Computed values

* wurtzite-stannite Ag₂ZnGeS₄: a fit to the RPA's screening (on r2SCAN's bands) range-separation parameter of the model dielectric function 1.27 Å⁻¹
* MgB2C2 (Pnnm): a photodiode's simulation (drift-diffusion, with HSE06's gap and AMSET on r2SCAN's bands) (remark: for evenly absorbed light, since the calculation absorbs none) photodiode f_3dB 5.88 GHz, photocurrent density at saturation 1291.1 A/cm²
* Sb4S3 (Pnma): DFT (r2SCAN) IR intensity of the strongest mode 170 km/mol per formula unit, summed intensity of all IR-active modes per unit volume 3.27 km/mol per Å³, strongest IR peak intensity normalized to the sum of all IR intensities 22 %, highest zone-centre vibrational wavenumber excluding the longitudinal-optical (LO) shift 346 cm-1
* ordered Mg₀.₄Cd₀.₆Te₀.₂S₀.₈ (I4̄m2): DFT (r2SCAN) BTE-calculated LTC along the a axis at room temperature using r2SCAN 5.70 W m-1 K-1, component of the lattice thermal conductivity tensor along b at room temperature (DFT-r2SCAN, BTE) 5.70 W m-1 K-1, lattice contribution to the c-axis thermal conductivity at room temperature from Boltzmann transport theory at the r2SCAN level 2.24 W m-1 K-1, MFP below which phonons contribute 50% of κ_lat at room temperature (r²SCAN, BTE) 42.3 nm, lattice contribution to the thermal conductivity at room temperature (directional average, single isotope per element, r2SCAN + BTE) 4.66 W m-1 K-1, proportion of heat-carrying phonon scattering due to four-phonon interactions in an r2SCAN BTE calculation at room temperature 17.3 %
* potassium triniobate (P2₁/c): HSEsol net magnetization 0.0 μB per atom
* zinc tungsten oxide (P2/c): hybrid DFT (HSE06) calculated minimum direct band gap 4.56 eV, mass density 7.85 g cm⁻³, formation energy with respect to competing phases 15 meV per atom; vs observed: density 7.872 g/cm³ (sanmartinite, X-ray density)
* SrInON (Pca21): hybrid DFT (HSE06) net magnetization 0.0 μB per atom
* 2H-calcium digermanide(101̄2) surface: DFT (r2SCAN) surface energy γ 0.9 J m⁻²
* Hf₃C₂O (C2/m): r2SCAN, from the Fermi surface average plasma frequency 4.55 eV
* Mg₆SiO₈ (Fm3̄m): hybrid DFT (HSE06) net magnetization 0.0 μB per atom
* Rb₂Ta₃Br₉ (C2/m): r2SCAN with independent particles and HSE06's gap spread in the absorption edge across light polarizations 0.02 eV, high-frequency dielectric constant ε_∞ in the independent-particle approximation 5.04, theoretical maximum solar cell efficiency for a film 500 nm thick 12.3 %, linear absorption coefficient at a wavelength of 589 nm 41.84 per μm
* stannic sulfide (Fd3̄m): r2SCAN+rVV10 (remark: without LO-TO splitting) top zone-centre optical mode 325 cm-1; vs observed: SnS2 (P-3m1): highest zone-centre phonon 339 cm⁻¹ (single crystal, room-temperature far-infrared reflectivity)
* Ca₄MnO₅(310) surface (I4/m): r2SCAN+U surface energy γ 0.8 J m⁻²
* Co4Ni3 (P63/m), (12-30) surface: r2SCAN+rVV10 surface energy γ 2.7 J m⁻²
* Pd₇Te (Fm3̄m): DFT (PBEsol) elastic shear modulus 36 GPa, Young's modulus of elasticity 102 GPa
* Ca₂NiSi (P3̄m1), no spin: DFT (r2SCAN) mean atomic volume 23 A^3/atom
* Hg₂BeTe₃ (Cmc2₁): DFT (r2SCAN) BTE-calculated LTC along the a axis at room temperature using r2SCAN 0.64 W m-1 K-1, component of the lattice thermal conductivity tensor along b at room temperature (DFT-r2SCAN, BTE) 0.74 W m-1 K-1, lattice contribution to the c-axis thermal conductivity at room temperature from Boltzmann transport theory at the r2SCAN level 0.83 W m-1 K-1, MFP below which phonons contribute 50% of κ_lat at room temperature (r²SCAN, BTE) 69.1 nm, lattice contribution to the thermal conductivity at room temperature (directional average, single isotope per element, r2SCAN + BTE) 0.74 W m-1 K-1, proportion of heat-carrying phonon scattering due to four-phonon interactions in an r2SCAN BTE calculation at room temperature 25.9 %
* ordered ZnSe₀.₂₅S₀.₇₅ (Pmn2₁): DFT (r2SCAN) (remark: without LO-TO splitting) top zone-centre optical mode 330 cm-1
* Ca2ZnSi2O7 (P-421m): DD-RSH-CAM with spin-orbit coupling calculated band gap 8.2 eV
* LiMn₃Cl₈ (C2/m): r2SCAN+rVV10 (remark: without scattering by electrons or spins) BTE-calculated LTC along the a axis at room temperature using r2SCAN 1.93 W m-1 K-1, component of the lattice thermal conductivity tensor along b at room temperature (DFT-r2SCAN, BTE) 2.27 W m-1 K-1, lattice contribution to the c-axis thermal conductivity at room temperature from Boltzmann transport theory at the r2SCAN level 1.24 W m-1 K-1, lattice contribution to the thermal conductivity at room temperature (directional average, single isotope per element, r2SCAN + BTE) 1.67 W m-1 K-1, r2SCAN-BTE phonon thermal conductivity at room temperature, maximised over all directions 2.27 W m-1 K-1
* Rb₃In₂Sb₂ (Immm): r2SCAN+rVV10 bulk elastic modulus 19 GPa
* CaHgIn2 (I4/mmm): DFT (r2SCAN) r2SCAN logarithmically averaged phonon energy ħω_log 7.0 meV, λ_L (clean limit, r2SCAN) 42 nm, clean-limit coherence length (r2SCAN) 449 nm, superconducting gap variation over the Fermi surface (r2SCAN) 34 %, λ⟨ω²⟩ (r2SCAN) 61 meV², defect-free depairing current density j_dp 12.5 MA/cm²
* Zr₂CuSi₄(150) surface (Cmcm): DFT (r2SCAN) vacuum work function 4.5 eV
* TiSnO4 (Cmmm): r2SCAN+rVV10 electron DOS mass 0.76 mₑ, hole DOS mass 1.66 mₑ, minimum energy separation to the next conduction band for states near the CBM 1.02 eV, lightest principal electron mass 0.68 mₑ, heaviest principal electron mass 0.95 mₑ, energy separation between the CBM and the opposite-spin conduction band edge 0.00 eV
* K₂MnSe₂ (Ibam): Boltzmann equation in r2SCAN off-diagonal fraction κ_OD/κ_L at room temperature (BTE, r2SCAN) 10.46 %, average phonon linewidth-to-frequency ratio at room temperature from the Boltzmann transport equation with r2SCAN 3.16 %
* In2HfS3 (P21/m): DFT (r2SCAN) mean atomic volume 25 A^3/atom
* Ba₅LaO₆ (C2/m): DFT (r2SCAN) ΔH_f -2.8 eV per atom
* Co₃Pd₄ (R3̄m): DFT (PBEsol) calculated band gap 0.0 eV
* BaMg₅As₄ (P3̄m1): r2SCAN+rVV10 BTE-calculated LTC along the a axis at room temperature using r2SCAN 1.73 W m-1 K-1, component of the lattice thermal conductivity tensor along b at room temperature (DFT-r2SCAN, BTE) 1.73 W m-1 K-1, lattice contribution to the c-axis thermal conductivity at room temperature from Boltzmann transport theory at the r2SCAN level 1.67 W m-1 K-1, MFP below which phonons contribute 50% of κ_lat at room temperature (r²SCAN, BTE) 8.0 nm, lattice contribution to the thermal conductivity at room temperature (directional average, single isotope per element, r2SCAN + BTE) 1.73 W m-1 K-1, proportion of heat-carrying phonon scattering due to four-phonon interactions in an r2SCAN BTE calculation at room temperature 14.6 %
* Ti₂Pd₃Pt₃ (P6₃/mmc): DFT (r2SCAN) elastic shear modulus 103 GPa, Young's modulus of elasticity 270 GPa
* dipotassium monosulfide (Fm3̄m): DFT (r2SCAN) attenuation length at a wavelength of 30.4 nm from time-dependent DFT 55.0 nm, attenuation length at a wavelength of 58.4 nm from time-dependent DFT 14.9 nm, reflectance at a wavelength of 30.4 nm from time-dependent density functional theory 0.55 %, reflectance at a wavelength of 58.4 nm from time-dependent density functional theory 2.4 %
* Cu2Sb-type manganese aluminum germanide(110) surface: DFT (r2SCAN) surface energy γ 1.3 J m⁻²